Computed values

As measured, AgInW2O8 (P2/c) has a band gap of 3.12 eV (nanostructure, UV-vis diffuse reflectance). GW (G0W0 from r²SCAN) predicts that AgInW2O8 (P2/c) has a calculated lowest direct bandgap of 4.10 eV, a calculated E_gap with SO coupling of 3.96 eV and a calculated direct gap Eg,dir with spin-orbit coupling included of 4.01 eV.